Calculated properties

When hexagonal close-packed Ni is calculated with MACE-MPA-0 (machine-learned potential), the shear modulus (Hill average) is 83.72 GPa, the Young's modulus (Hill average) is 220.9 GPa, the energy relative to the fcc structure is 14.81 meV/atom, the Poisson's ratio (Hill average) is 0.319, the longitudinal speed of sound in a polycrystal is 5.937 km/s and the transverse speed of sound in a polycrystal is 3.059 km/s. Experimentally, Ni (Fm-3m) has a shear modulus of 77 GPa (annealed), a Poisson's ratio of 0.3 (annealed), a longitudinal speed of sound of 5.63 km/s (polycrystal, 293 K) and a transverse speed of sound of 2960 m/s (from measured elastic properties). Experimentally, Ni (fcc, Fm-3m) has a Young's modulus of 210 GPa.
We ran PET-OMat-S (machine-learned potential) on Ru5Ir3Ag2 (Cmmm) and found that its shear modulus (Hill average) is 109.4 GPa, its Young's modulus (Hill average) is 283.9 GPa, its Poisson's ratio (Hill average) is 0.298, its longitudinal speed of sound in a polycrystal is 5.092 km/s, its transverse speed of sound in a polycrystal is 2.733 km/s and its elastic Debye temperature is 370.8 K.
When Zn7S3Se2Te2 (Imm2) is calculated with Stillinger-Weber (force field), the shear modulus (Hill average) is 34.06 GPa and the Young's modulus (Hill average) is 90.00 GPa.
We ran MACE-MPA-0 (machine-learned potential) on TaNbCo6 (P4/mmm) and found that its shear modulus (Hill average) is 113.6 GPa, its Young's modulus (Hill average) is 294.0 GPa, its elastic constant C11 is 337.1 GPa, its elastic constant C12 is 185.0 GPa, its elastic constant C13 is 186.6 GPa and its elastic constant C33 is 349.0 GPa.
We ran DFT-PBEsol on Ge4SSe3 (P4/mmm) and found that its shear modulus (Hill average) is 50.49 GPa, its Young's modulus (Hill average) is 121.4 GPa, its elastic constant C11 is 132.6 GPa, its elastic constant C12 is 64.73 GPa, its elastic constant C13 is 6.58 GPa and its elastic constant C33 is 191.1 GPa.
We ran DFT-PBE on CuPt-ordered In2AsSb (R3m) and found that its shear modulus (Hill average) is 21.08 GPa, its Young's modulus (Hill average) is 54.06 GPa, its elastic constant C11 is 72.72 GPa, its elastic constant C12 is 27.50 GPa, its elastic constant C13 is 22.91 GPa and its elastic constant C33 is 79.92 GPa.
When Mg3NiC4 (Immm) is calculated with PET-OMat-S (machine-learned potential), the shear modulus (Hill average) is 73.05 GPa, the Young's modulus (Hill average) is 182.3 GPa, the Poisson's ratio (Hill average) is 0.248, the longitudinal speed of sound in a polycrystal is 7.933 km/s, the transverse speed of sound in a polycrystal is 4.595 km/s and the elastic Debye temperature is 687.3 K.
When Pb2Mn2PAs (Pmm2) is calculated with MACE-MPA-0 (machine-learned potential) (remark: doubtful: it relaxed to a cell whose proportions differ from the given one's by over 8%), the shear modulus (Hill average) is 10.63 GPa, the Young's modulus (Hill average) is 26.65 GPa, the Poisson's ratio (Hill average) is 0.253, the longitudinal speed of sound in a polycrystal is 1.941 km/s, the transverse speed of sound in a polycrystal is 1.116 km/s and the elastic Debye temperature is 135.0 K.
We ran DFT (LDA) on CdI2 (P42/nmc) (on the lattice of HgI2) and found that its shear modulus (Hill average) is 7.23 GPa, its Young's modulus (Hill average) is 19.11 GPa, its elastic constant C11 is 36.03 GPa, its elastic constant C12 is 7.60 GPa and its elastic constant C13 is 14.34 GPa. As measured, unstrained CdI2 (CdI2 type, P-3m1) has a shear modulus of 8.51 GPa (298 K, Hill average from single-crystal constants, Brillouin scattering).
We ran PET-OMat-S (machine-learned potential) on PbMgSSe (R3m) and found that its shear modulus (Hill average) is 11.11 GPa, its Young's modulus (Hill average) is 30.33 GPa, its elastic constant C11 is 55.97 GPa, its elastic constant C12 is 31.19 GPa, its elastic constant C13 is 21.45 GPa and its elastic constant C33 is 76.08 GPa.
We ran MACE-MPA-0 (machine-learned potential) on fcc In and found that its shear modulus (Hill average) is 3.27 GPa, its Young's modulus (Hill average) is 9.46 GPa, its elastic constant C11 is 31.06 GPa, its elastic constant C12 is 28.15 GPa, its elastic constant C44 is 5.58 GPa and its Poisson's ratio (Hill average) is 0.446. Measurements on In (I4/mmm) find a shear modulus of 3.6 GPa, a Young's modulus of 10.8 GPa (annealed) and a Poisson's ratio of 0.45 (298 K).
We ran DFT-PBE on 21R-SiC and found that its shear modulus (Hill average) is 185.7 GPa, its Young's modulus (Hill average) is 431.7 GPa, its elastic constant C11 is 483.1 GPa, its elastic constant C12 is 105.2 GPa and its elastic constant C13 is 52.14 GPa. In experiments on SiC (phase not stated), the shear modulus is 174 GPa and the Young's modulus is 450 GPa (bulk form).
When Ba2ZrRuO6 (P4/mmm) is calculated with MACE-MPA-0 (machine-learned potential), the shear modulus (Hill average) is 77.71 GPa, the Young's modulus (Hill average) is 200.3 GPa, the elastic constant C11 is 262.7 GPa, the elastic constant C12 is 100.3 GPa, the elastic constant C13 is 104.4 GPa and the elastic constant C33 is 282.7 GPa.
When Ba2TiO4 (I4/mmm) (on the lattice of Ba2HfO4) is calculated with optB88-vdW, the shear modulus (Hill average) is 51.86 GPa, the Young's modulus (Hill average) is 124.1 GPa, the elastic constant C11 is 133.4 GPa, the elastic constant C12 is 43.11 GPa and the elastic constant C13 is 38.48 GPa.
When Cd2STe (R3m) is calculated with RPBE, the shear modulus (Hill average) is 13.73 GPa, the Young's modulus (Hill average) is 36.52 GPa, the elastic constant C11 is 56.70 GPa, the elastic constant C12 is 25.16 GPa and the elastic constant C13 is 23.60 GPa.
When AuAlPt2F12 (P-1) is calculated with PET-MAD-S 1.6 (machine-learned potential), the shear modulus (Hill average) is 15.07 GPa, the Young's modulus (Hill average) is 39.36 GPa, the Poisson's ratio (Hill average) is 0.306, the longitudinal speed of sound in a polycrystal is 2.819 km/s, the transverse speed of sound in a polycrystal is 1.491 km/s and the elastic Debye temperature is 211.7 K.
We ran DFT-PBE on InGaAlSb3 (P3m1) (remark: doubtful) and found that its shear modulus (Hill average) is 20.92 GPa, its Young's modulus (Hill average) is 53.98 GPa, its elastic constant C11 is 70.84 GPa, its elastic constant C12 is 35.33 GPa, its elastic constant C13 is 21.55 GPa and its elastic constant C33 is 87.05 GPa.
We ran MACE-MPA-0 (machine-learned potential) on RuNi2Co3 (P3m1) and found that its shear modulus (Hill average) is 98.97 GPa, its Young's modulus (Hill average) is 255.8 GPa, its elastic constant C11 is 365.2 GPa, its elastic constant C12 is 160.7 GPa, its elastic constant C13 is 106.0 GPa and its elastic constant C33 is 372.8 GPa.
We ran MACE-MPA-0 (machine-learned potential) on TiCrN2 (P2/m) and found that its shear modulus (Hill average) is 93.25 GPa and its Young's modulus (Hill average) is 245.3 GPa.
We ran PET-OMat-S (machine-learned potential) on NbWRu2O8 (P2/m) (remark: doubtful: it relaxed to a cell whose proportions differ from the given one's by over 8%) and found that its shear modulus (Hill average) is 83.30 GPa and its Young's modulus (Hill average) is 221.6 GPa.
We ran SevenNet-l3i5+D3(BJ) (machine-learned potential) on Cs3MgCl5 (I4/mcm) and found that its shear modulus (Hill average) is 7.44 GPa, its Young's modulus (Hill average) is 18.83 GPa, its elastic constant C11 is 20.76 GPa, its elastic constant C12 is 8.36 GPa, its elastic constant C13 is 10.33 GPa and its elastic constant C33 is 20.65 GPa.
When CrTiRu2O8 (P2/m) is calculated with PET-MAD-S 1.6 (machine-learned potential), the shear modulus (Hill average) is 121.2 GPa, the Young's modulus (Hill average) is 312.0 GPa, the Poisson's ratio (Hill average) is 0.287, the longitudinal speed of sound in a polycrystal is 8.297 km/s, the transverse speed of sound in a polycrystal is 4.537 km/s and the elastic Debye temperature is 696.7 K.
We ran MACE-MPA-0 (machine-learned potential) on Li2NbBiO6 (R3) and found that its shear modulus (Hill average) is 29.24 GPa, its Young's modulus (Hill average) is 77.63 GPa, its elastic constant C11 is 158.3 GPa, its elastic constant C12 is 75.30 GPa, its elastic constant C13 is 26.51 GPa and its elastic constant C33 is 121.5 GPa.
We ran MACE-MPA-0 (machine-learned potential) on AgCo3 (Pm-3m) (on the lattice of RhCo3) and found that its shear modulus (Hill average) is 89.62 GPa, its Young's modulus (Hill average) is 236.4 GPa, its elastic constant C11 is 284.9 GPa, its elastic constant C12 is 184.4 GPa, its elastic constant C44 is 131.9 GPa and its Poisson's ratio (Hill average) is 0.319.
We ran DFT-PBE on YSc2N3 (P-3m1) (remark: doubtful) and found that its shear modulus (Hill average) is 134.3 GPa, its Young's modulus (Hill average) is 322.9 GPa, its elastic constant C11 is 361.4 GPa, its elastic constant C12 is 94.16 GPa, its elastic constant C13 is 84.56 GPa and its elastic constant C33 is 376.2 GPa.
We ran PET-OMat-S (machine-learned potential) on HfWVC3 (P3m1) and found that its shear modulus (Hill average) is 180.6 GPa, its Young's modulus (Hill average) is 447.6 GPa, its elastic constant C11 is 508.6 GPa, its elastic constant C12 is 169.6 GPa, its elastic constant C13 is 179.3 GPa and its elastic constant C33 is 500.1 GPa.
We ran DFT-PBEsol on TiSiO4 (F-43m) and found that its shear modulus (Hill average) is 25.66 GPa, its Young's modulus (Hill average) is 71.69 GPa, its elastic constant C11 is 138.6 GPa, its elastic constant C12 is 104.6 GPa, its elastic constant C44 is 33.86 GPa and its Poisson's ratio (Hill average) is 0.397.
We ran PET-MAD-S 1.6 (machine-learned potential) on PbSi3C4 (Amm2) and found that its shear modulus (Hill average) is 123.1 GPa and its Young's modulus (Hill average) is 297.1 GPa.
We ran SevenNet-0 (machine-learned potential) on TaWMoSi6 (Cm) and found that its shear modulus (Hill average) is 63.90 GPa, its Young's modulus (Hill average) is 173.2 GPa, its Poisson's ratio (Hill average) is 0.355, its longitudinal speed of sound in a polycrystal is 5.870 km/s, its transverse speed of sound in a polycrystal is 2.780 km/s and its elastic Debye temperature is 386.0 K.
We ran PET-OMat-S (machine-learned potential) on Ti2CrPt (Fm-3m) and found that its shear modulus (Hill average) is 74.61 GPa, its Young's modulus (Hill average) is 196.9 GPa, its elastic constant C11 is 293.3 GPa, its elastic constant C12 is 126.6 GPa, its elastic constant C44 is 69.31 GPa and its Poisson's ratio (Hill average) is 0.320.
When cubic BaSnO3 is calculated with MACE-MPA-0 (machine-learned potential), the shear modulus (Hill average) is 83.01 GPa, the Young's modulus (Hill average) is 206.1 GPa, the elastic constant C11 is 246.6 GPa, the elastic constant C12 is 76.04 GPa, the elastic constant C44 is 81.51 GPa and the Poisson's ratio (Hill average) is 0.241. Experiment gives BaSnO3 (Pm-3m) a shear modulus of 99.9 GPa (cubic, ceramic, 298 K, about 95% dense), a Young's modulus of 244 GPa (ceramic, 298 K, 95% dense) and a Poisson's ratio of 0.22 (ceramic, 298 K, 95% dense, derived from measured E and G).
We ran SevenNet-0 (machine-learned potential) on fluorite-type CuAl2 (Fm-3m) and found that its shear modulus (Hill average) is 31.12 GPa, its Young's modulus (Hill average) is 84.99 GPa, its elastic constant C11 is 146.4 GPa, its elastic constant C12 is 84.93 GPa, its elastic constant C44 is 31.36 GPa and its Poisson's ratio (Hill average) is 0.366. When CuAl2 (I4/mcm) is measured, the shear modulus is 41.4 GPa (4.2 K, ultrasonic pulse-echo) and the Poisson's ratio is 0.34 (4.2 K, ultrasonic pulse-echo). When CuAl2 (theta phase, I4/mcm) is measured, the Young's modulus is 109.9 GPa (4.2 K, pulse-echo-overlap ultrasound).